Computed values

r2SCAN+rVV10 run on Cd3TeSe2 [P3m1] finished: shear modulus G = 14 GPa, Young modulus = 39 GPa
r2SCANh run on triclinic Ca₁₅Zn₄BeO₂₀ [P1] finished: net magnetization = 0.0 μB per atom
r²SCAN run on WMoO6 [P3], (11-20) surface finished: surface energy = 0.7 J/m^2
r2SCAN+rVV10 run on Ca2ZnAs2 [Cmc21] finished: crystallographic density Dx = 4.19 g/cm^3, decomposition energy (negative if stable) = -66 meV atom⁻¹, crystal binding energy relative to isolated atoms = 3.61 eV per atom
r²SCAN run on trigonal BiHfTaO₆ [P312] finished: enthalpy of formation = -2.8 eV per atom
r²SCAN run on Ba3B2N4 [Pm-3m] finished: cell volume per atom = 19 Å³ per atom; vs experimental value: Ba3B2N4 (P212121): volume 19.25 Å³/atom (diffraction)
r²SCAN run on ThSiO4 [P21/c] finished: net magnetization = 0.0 μB per atom
r2SCAN+rVV10 run on monoclinic Ag₂Te₂S [C2/m] finished: enthalpy of formation = 0.0 eV per atom
RPBE run on Ac3GeS2 [Pmma], (001) surface finished: adsorption energy of atomic oxygen at the GGA-RPBE level = -1.12 eV
HSE run on monoclinic BaMg₂CdGa₂Ge₂O₁₀F₂ [C2] finished: net magnetization = 0.0 μB per atom
the study of doping limits (r2SCAN, against HSE06's band edges) run on orthorhombic TiB₂O₅ [Pbcn] finished: p-type dopability limit above the valence band edge = 1.53 eV, EC − EF at the n-type doping limit = -0.61 eV
r²SCAN run on orthorhombic BeCN₂ [Cmc2₁], neutral beryllium vacancy, beryllium-rich environment finished: E_f = 6.5 eV
HSE run on monoclinic HfMo₆S₁₄I₄Br₂Cl₆ [C2/m] finished: computed bandgap = 2.8 eV
the study of a defect in DD-RSH-CAM (with r2SCAN+rVV10's lattice and size correction) run on orthorhombic LiMg₄InO₆ [Cmmm], hydrogen in an interstitial position finished: depth of the hydrogen interstitial donor level below the conduction band edge, from DD-RSH-CAM = 0.21 eV, defect acceptor ionization energy EA − EV from DD-RSH-CAM = 5.80 eV, DD-RSH-CAM energy separation between the deepest defect level and the nearer of the VBM and CBM = 0.21 eV, H⁺ interstitial formation energy for EF at the top of the valence band (DD-RSH-CAM, chemical potential set by H₂ gas) = -2.89 eV
r2SCAN+rVV10 run on Pt3SnBi2 [P63/mmc] finished: cell volume per atom = 22 Å³ per atom
HSE run on monoclinic Li₂MgSiTe₃Se [Pc] finished: computed direct gap Eg^dir = 2.81 eV, computed electronic band gap Eg with SOC included = 2.54 eV
r2SCAN+U run on monoclinic BaFeSi₃O₉ [Cc] finished: net magnetization = 0.3 μB per atom
G0W0 with spin-orbit coupling run on CdGeP₂ chalcopyrite finished: computed bandgap = 1.6 eV; vs experimental value: band gap 1.8 eV (0 K)
the study of adsorption in HSE06+D4 (starting from r2SCAN's structures) run on LaMn2AuTe2O12 [P-1], (001) surface finished: E_ads of H₂O (HSE06+D4) = -1.20 eV, E_ads of NH₃ (HSE06+D4) = -2.00 eV, adsorption energy of H₂O relative to that of NH₃ at the HSE06-D4 level = 0.80 eV
r²SCAN run on rhombohedral LuTa₃ReOs₃ [R3̄m] finished: net magnetization = 0.0 μB per atom
r2SCAN+U run on hexagonal SrNiO₃ [P6₃22] finished: crystallographic density Dx = 4.70 g/cm^3, decomposition energy (negative if stable) = 70 meV atom⁻¹
r²SCAN run on tetragonal Sc₂Mg₂Pt₃ [I4/mmm] finished: net magnetization = 0.0 μB per atom
RPBE run on monoclinic Ni₆GaGe₂Sb [P2₁/c], (010) slab finished: adsorption energy of atomic hydrogen at the GGA-RPBE level = -0.49 eV, adsorption energy of atomic chlorine at the GGA-RPBE level = -0.74 eV, hydrogen adsorption energy minus chlorine adsorption energy calculated with the RPBE functional = 0.26 eV
r²SCAN run on rhombohedral Sc₆IrO₁₂ [R3̄] (remark: the magnetic order is undecided) finished: maximum atomic magnetic moment μ_max = 1.20 μ_B, μ0M = 0.16 T, FM stabilisation energy against the most favourable competing order = -5 meV per magnetic atom